DFT results

Within PBEsol, Ca2Fe7Ge5 (space group No. 139) is found to have a maximum local magnetic moment of 2.30 μ_B, a μ_0M of 0.27 T, a magnitude of the spin polarisation P at the Fermi energy of 23 % and an energy by which FM order is favored over the best competing order of -13 meV per magnetic atom.
Within r2SCAN+U, CrAsO4 (chromium arsenate) (space group No. 74) (remark: the magnetic order is undecided) is found to have a maximum local magnetic moment of 2.44 μ_B, a μ_0M of 0.15 T and an energy by which FM order is favored over the best competing order of -2 meV per magnetic atom.
FeWO4Br (space group No. 44) was studied in r2SCAN+U+rVV10, where its maximum local magnetic moment equals 3.88 μ_B, its μ_0M equals 0.00 T and its energy by which FM order is favored over the best competing order equals -12 meV per magnetic atom.
KCrVF6 (space group No. 216) was studied in r2SCAN+U, where its maximum local magnetic moment equals 2.37 μ_B, its μ_0M equals 0.00 T and its energy by which FM order is favored over the best competing order equals -65 meV per magnetic atom.
PbCoF8 (space group R-3) was studied in r2SCAN, where its maximum local magnetic moment equals 0.80 μ_B, its μ_0M equals 0.00 T and its energy by which FM order is favored over the best competing order equals 0.0 meV per magnetic atom.
Within r2SCAN, LiMnBi (space group P4/nmm) is found to have a maximum local magnetic moment of 4.15 μ_B and a μ_0M of 0.00 T.
Within r2SCAN, YTi2Te4 (space group C2/m) is found to have a maximum local magnetic moment of 1.18 μ_B, a μ_0M of 0.00 T, a magnitude of the spin polarisation P at the Fermi energy of 0.0 % and an energy by which FM order is favored over the best competing order of -6 meV per magnetic atom.
Cr8O21 (space group No. 1) was studied in r2SCAN+U, where its maximum local magnetic moment equals 2.33 μ_B, its μ_0M equals 0.00 T and its energy by which FM order is favored over the best competing order equals -3 meV per magnetic atom.
Mo2Fe3As (space group No. 194) was studied in r2SCAN, where its maximum local magnetic moment equals 2.65 μ_B, its μ_0M equals 0.00 T, its magnitude of the spin polarisation P at the Fermi energy equals 0.0 % and its energy by which FM order is favored over the best competing order equals -5 meV per magnetic atom.
GdAgIn (space group No. 189) was studied in r2SCAN, where its maximum local magnetic moment equals 7.16 μ_B, its μ_0M equals 1.22 T, its magnitude of the spin polarisation P at the Fermi energy equals 6 % and its energy by which FM order is favored over the best competing order equals 2 meV per magnetic atom.
EuTiO3 (europium titanate) (space group No. 221) was studied in r2SCAN (remark: the magnetic order is undecided), where its maximum local magnetic moment equals 6.68 μ_B, its μ_0M equals 0.00 T, its magnitude of the spin polarisation P at the Fermi energy equals 0.0 % and its energy by which FM order is favored over the best competing order equals -4 meV per magnetic atom. Experiment gives EuTiO3 (perovskite, slightly tetragonal at low temperature, I4/mcm) a saturation moment per atom of 1.346 μB (powder, SQUID magnetometry).
Within r2SCAN, CeCoAl4 (space group Pmma) is found to have a maximum local magnetic moment of 0.91 μ_B, a μ_0M of 0.12 T, a magnitude of the spin polarisation P at the Fermi energy of 72 % and an energy by which FM order is favored over the best competing order of 2 meV per magnetic atom.